Simulation summary

PBEsol predicts that Ga2 Ir2 Sb2 Y3 [C2/m] (+1.5% axial strain in the [001] direction) has an electronic DOS in a window of about ±0.2 eV centered on the Fermi energy of 0.459 states/eV per atom, an energy relative to the unstrained structure of 1.635 meV per atom and a uniaxial stress (tension positive) of 1.787 GPa. GFN1-xTB (tight binding) gives a two-dimensional crystal of Mo1 S6 W2 (+4.8% uniaxial strain along the shortest lattice vector, other dimensions fixed) a computed E_g (direct) of 1.526 eV. PBEsol predicts that hcp Ag [P63/mmc] (-1.5% biaxial strain in the (0001) plane) (remark: without LO-TO splitting) has a top zone-centre optical mode of 177 cm^-1. SevenNet-l3i5 (machine-learned potential) predicts that C1 P2 Ti4 [P-62m] has a lowest zone-centre optic mode frequency (negative when imaginary) of 99.42 cm^-1. GFN1-xTB (tight binding) gives As5 Ga8 P3 [P2] (-2.25% axial strain in the [100] direction) an energy relative to the unstrained structure of 3.331 meV per atom and a uniaxial stress (tension positive) of -2.101 GPa. r2SCAN+D3(BJ) gives mercury monobromide (HgBr) [I4/mmm] (+0.8% axial strain in the [100] direction) a unit-cell parameter c of 11.29 Å, a volumetric mass density of 7.650 g/cm3, an average nearest-neighbor distance ⟨d_NN⟩ of 2.588 Å, a smallest first-neighbour distance of mercury of 2.588 Å, a distance from Hg to its farthest first-shell neighbor of 2.592 Å and a mean transverse normal strain of -0.383 %. In the lab, unstrained HgBr (I4/mmm) shows a density of 7.51 g/cm³. In the lab, unstrained HgBr (tetragonal, I4/mmm) shows a = 4.65, c = 11.1 Å (single crystal). r2SCAN predicts that cubic perovskite lanthanum iron oxide (remark: doubtful) has an average volume per atom of 11.8 Å³ per atom. When LaFeO3 (Pnma) is measured, the volume is 12.14 Å³/atom (275 K, diffraction). PET-OMat-S (machine-learned potential) predicts that Ni [Fm-3m] has an average volume per atom of 10.8 Å³ per atom. As measured, it has a volume of 10.94 Å³/atom (293 K, diffraction). PBE predicts that LiVF5 [C2/c] (spins ferromagnetic) has an average volume per atom of 12.9 Å³ per atom. mBJ predicts that Hf3ZrO8 [P1] has a conduction-band effective mass of 1.86 m_e. PBEsol gives Al4 As4 In3 P3 [R3m] ((0001) plane strained biaxially by -1.6%) (remark: doubtful) a conduction-band effective mass of 0.34 m_e. LDA gives Ba1 Cu3 O4 [Cmmm] a length of lattice vector a of 5.424 Å, a lattice parameter b of 10.86 Å, a volumetric mass density of 5.653 g/cm3, an average nearest-neighbor distance ⟨d_NN⟩ of 2.003 Å, a smallest first-neighbour distance of copper of 1.887 Å and a distance from Cu to its farthest first-shell neighbor of 1.926 Å. Experimentally, it has a = 5.5, b = 10.98 Å (X-ray diffraction, on the paper's own axes). r2SCAN predicts that Mg1 O2 Zn1 [R-3m] has a Voigt–Reuss–Hill shear modulus of 91.68 GPa, a Hill-averaged Young's modulus of 234.9 GPa and a relative energy vs. the Pmc21 polymorph of -0.85 meV per atom. PET-OMat-S (machine-learned potential) predicts that Co1 Pt1 Ru2 Si8 [P2/m] has a formation energy of -0.38 eV atom⁻¹. PET-OMat-S (machine-learned potential) predicts that Hf2TiCrN4 [P2/m] has an average volume per atom of 10.5 Å³ per atom. r2SCAN predicts that ZnSnO3 [R3c] (+3% biaxial strain in the (0001) plane) has a computed bandgap energy of 1.77 eV. Measurements on unstrained ZnSnO3 (R3c) find a band gap of 3.4 eV. PBE predicts that Fe16 La2 V1 [R3m] has an average volume per atom of 14.1 Å³ per atom. PBEsol gives strontium lanthanum gallate (SrLaGaO₄) [I4mm] (+1.5% biaxial strain in (110), no Poisson relaxation) an energy relative to the unstrained structure of 5.819 meV per atom and a mean biaxial stress (tension positive) of 5.064 GPa. PET-MAD-S 1.6 (machine-learned potential) predicts that Cs1 F6 Hf1 Tl1 [P3m1] has an average volume per atom of 18.4 Å³ per atom. PBE gives Au7 Fe1 [Im-3m] a length of lattice vector a of 6.535 Å, a volumetric mass density of 17.07 g/cm3 and an average nearest-neighbor distance ⟨d_NN⟩ of 2.830 Å. PBE gives O4 Pb1 Si1 [I-4] an average volume per atom of 19.1 Å³ per atom. PBEsol predicts that Sr2HfSnO6 [Fm-3m] has an average volume per atom of 13.6 Å³ per atom. PBEsol gives C3 Nb1 Si1 V3 [Immm] a computed bandgap energy of 0.00 eV. PBEsol gives CaTi2Pb2 [P4/nmm] (at 8 GPa) an electronic DOS in a window of about ±0.2 eV centered on the Fermi energy of 1.551 states/eV per atom.